## InAl2Se3 (space group #12)
rVV10 results
highest Γ-point phonon frequency of the simulation cell: 420.7 cm-1

## WTiSi3C5 (space group P3m1)
SCAN+rVV10 results
remark: doubtful: the cell's symmetry or starting geometry may have kept it from a lower structure
electronic density of states near the Fermi level (within about 0.2 eV): 0.308 states/eV per atom

## HfZrMoCu (space group #99)
SCAN results
enthalpy of formation: -0.16 eV/atom

## CdAl2Te4 (space group #111), with the lattice vectors of ZnAl2Te4
HSE06 results
calculated E_gap: 2.20 eV

## CaMn2As2 (space group #164)
PBEsol results
remark: not the ground state
enthalpy of formation: -0.46 eV/atom

## PbO2 (space group #12), uniaxial [010] strain of +2%
PBEsol results
V/N: 14.8 Å³ per atom
measured: unstrained PbO2 (P42/mnm): volume = 13.87 Å³/atom (diffraction)

## TiRuV2N4 (space group #156)
BEEF-vdW results
electronic density of states near the Fermi level (within about 0.2 eV): 0.546 states/eV per atom

## PtPd (space group Pmmn)
BEEF-vdW results
electronic density of states near the Fermi level (within about 0.2 eV): 2.127 states/eV per atom
average Fermi velocity: 2.429 10⁵ m/s
unscreened plasma energy averaged over polarisation directions: 6.193 eV
orientation-averaged ρλ product: 5.258 10⁻¹⁶ Ω m²

## HfO2 (space group P42/nmc), +2.4% biaxial strain in the (100) plane
r2SCAN results
remark: without LO-TO splitting
highest optical phonon frequency at Γ: 672 cm-1
measured: unstrained HfO2 (P21/c): highest zone-centre phonon = 773 cm⁻¹ (Raman scattering)

## Cd5ZnSe3STe2 (space group #8)
Stillinger-Weber (force field) results
transverse sound velocity vt of the polycrystalline aggregate: 2.259 km/s
ΘD (elastic): 245.7 K

## Cu3Ir4Sn2 (space group #164)
r2SCAN results
V/N: 14.7 Å³ per atom

## Hf2TaNb5S12 (space group #1)
PBEsol results
bulk elastic modulus: 67 GPa

## GaAl2BAs4 (space group #25)
r2SCAN results
wavenumber of the lowest-lying optical phonon at the Brillouin zone centre (negative if imaginary): 79.04 cm-1
lattice thermal conductivity at room temperature, averaged over x, y and z: 32.41 W m-1 K-1
mean phonon thermal conductivity κph at room temperature, excluding phonon-isotope scattering: 32.87 W m-1 K-1

## Cu2InGaSe4 (space group I-42m)
r2SCAN results
remark: without LO-TO splitting
highest optical phonon frequency at Γ: 251 cm-1

## Zn2TiO4 (space group Pbam), on the lattice of Zn2HfO4
PBEsol results
calculated E_gap: 2.10 eV
measured: unstrained Zn2TiO4 (cubic inverse spinel, Fd-3m): optical gap = 3.56 eV (direct Tauc plot, phase assigned within multiphase powder, diffuse reflectance Tauc plot)

## Nb3W2 (space group #139)
HSE06 results
bulk elastic modulus: 233 GPa

## RuIrGeSi (space group #99)
r2SCAN results
unit-cell parameter a: 2.897 Å
cell length c: 6.425 Å
calculated density: 12.13 g cm⁻³
mean nearest-neighbour distance: 2.540 Å

## B2GaAl2N5 (space group #119)
PBEsol results
remark: without LO-TO splitting
highest optical phonon frequency at Γ: 1039 cm-1

## Ir2PtNiAl2 (space group #99)
WC results
calculated E_gap: 0.00 eV

## In2BP3 (space group #44)
r2SCAN results
calculated direct gap Eg,dir: 0.863 eV

## AgAl2B6 (space group P6/mmm)
PBEsol results
enthalpy of formation: 0.18 eV/atom

## Y3Fe2Zn (space group #123)
PBEsol results
V/N: 19.7 Å³ per atom

## Cd2Sn2As2BiSb (space group #5)
HSE06 results
remark: doubtful: the gap is so narrow that the bands may be crossed or inverted
calculated E_gap: 0.10 eV

## LaPd2Al (space group R-3m)
r2SCAN results
wavenumber of the lowest-lying optical phonon at the Brillouin zone centre (negative if imaginary): 87.31 cm-1